{"compound": "bulk Janus 3R-MoSSe", "system": "nanosheet, N = 2 layers", "method": "HSE06@PBE", "computed band gap [eV]": 1.34, "expt.": "MoSSe (Janus 1H monolayer, P3m1): optical gap 1.75 eV (monolayer, 77 K, photoluminescence)"}